Simulation summary

HSE06@PBE predicts that Al4Te2SeS (space group Pm) has a computed Eg of 2.1 eV.
DFT (PBEsol) predicts that Co5Pd2 (space group C2/m) (ε_biax = -1.5% in the (100) plane) has a unit-cell parameter a of 8.525 Å, a cell parameter along the b axis of 2.541 Å, a cell parameter along the c axis of 7.457 Å, a density of 10.46 g/cm3, an average distance from each atom to its closest neighbor of 2.426 Å and a minimum first-shell coordination distance d_min of Co of 2.343 Å.
DFT (PBE) predicts that C15 CaAl2 (space group Fd-3m) has a ν_VRH of 0.198, a polycrystalline longitudinal elastic wave velocity vl of 6.815 km/s, a transverse acoustic velocity vT in polycrystalline form of 4.184 km/s and a Debye temperature from elastic constants of 494.5 K.
MACE-MPA-0+D3(BJ) (machine-learned potential) gives cubic Ag2O (space group Pn-3m) (+0.8% biaxial strain in the (110) plane) a strain energy per atom of -0.009 meV per atom and a ⟨σ∥⟩ (tension positive) of -0.010 GPa.
GLLB-SC predicts that Li4TiO4 (space group Cmcm) (-0.5% uniaxial strain parallel to [001]) has a computed Eg of 7.3 eV.
DFT (PBEsol) gives Ba3P (space group P63/mcm) a mean atomic volume of 54 Å³ per atom.
GW (G₀W₀@PBE) predicts that ScIn2GaO6 (space group R3) (ε_biax = +2% in the (0001) plane) has a computed Eg of 3.1 eV.
MACE-MPA-0 (machine-learned potential) predicts that ScZnInO4 (space group R3m) has a ΔEf of -2.3 eV per atom.
r2SCAN meta-GGA predicts that In5GaAs6 (space group Cm) (ε_biax = +2.4% in the (001) plane) has a strain energy per atom of 11.60 meV per atom and a ⟨σ∥⟩ (tension positive) of 2.766 GPa.
DFT-LDA gives GePbCSn (space group R3m) a density of states within about 0.2 eV of the Fermi energy of 0.429 states/eV per atom.
SevenNet-0 (machine-learned potential) gives ordered Si0.1Ge0.9 (space group R3m) an elastic constant C44 of 15.71 GPa, a ν_VRH of 0.354, an empirical Vickers hardness estimate of 2.400 GPa, a polycrystalline longitudinal elastic wave velocity vl of 3.806 km/s, a transverse acoustic velocity vT in polycrystalline form of 1.808 km/s and a Debye temperature from elastic constants of 212.1 K.
PBE+D3(BJ) gives CuAlF4 (space group Cmmm) a unit-cell parameter a of 6.858 Å, a cell parameter along the b axis of 7.477 Å, a cell parameter along the c axis of 2.866 Å, a density of 3.763 g/cm3 and an average distance from each atom to its closest neighbor of 1.883 Å.
mBJ predicts that ordered In0.5Ga0.5As (space group Cm) (ordered Cm structure with 44% unlike-atom pairs) has a computed Eg of 0.7 eV. When In0.5Ga0.5As (alloy, F-43m) is measured, the band gap is 0.75 eV.
DFT (PBE) predicts that HgTe (space group P3221) has a lowest optical-branch frequency at the BZ center (negative for an imaginary mode) of 16.77 cm⁻¹.
DFT (PBE) predicts that MgSn5O6 (space group Cm) (+2.4% uniaxial strain parallel to [010]) has a mean atomic volume of 19 Å³ per atom.
PBE+U predicts that Ba3Mn2O5 (space group Immm) has a magnetic moment per atom of 0.9 μ_B/atom.
RPBE gives anti-Ruddlesden-Popper Sr4Sb2O a harmonic average of the effective mass of holes over crystal directions of 0.278 m_0, a VRH shear modulus G of 27.22 GPa, an E_Hill of 66.68 GPa, an elastic constant C11 of 82.01 GPa and an elastic constant C12 of 20.57 GPa.
DFT (PBEsol) predicts that cubic SrTiO3 (space group Pm-3m) (ε_biax = +1.5% in the (111) plane) has a strain energy per atom of 5.768 meV per atom and a ⟨σ∥⟩ (tension positive) of 5.383 GPa.
HSE06@PBE gives RbCdF3 (space group Pm-3m) a computed minimum direct energy gap of 6.599 eV.
PBE+D3 gives wurtzite AlSb (space group P63mc) a compression modulus of 53 GPa. When AlSb (zincblende, F-43m) is measured, the bulk modulus is 58 GPa.
PBE+U gives Eu2CdB2O6 (space group C2/m) a mean atomic volume of 13 Å³ per atom.
DFT (PBEsol) predicts that hexagonal HfB2 (+1.5% uniaxial strain parallel to [0001]) has a lowest optical-branch frequency at the BZ center (negative for an imaginary mode) of 440.9 cm⁻¹.
DFT (PBEsol) gives cubic Na3SbSe4 (space group I-43m) a mean atomic volume of 26 Å³ per atom. When Na3SbSe4 (I-43m) is measured, the volume is 26.38 Å³/atom (diffraction).
r2SCAN meta-GGA gives MnRuPt3Ni3 (space group P4mm) a density of states within about 0.2 eV of the Fermi energy of 0.632 states/eV per atom, a spin polarisation of the electronic states near the Fermi level of -43.00 % and a maximum spin magnetic moment on a single atom of 3.940 Bohr magnetons.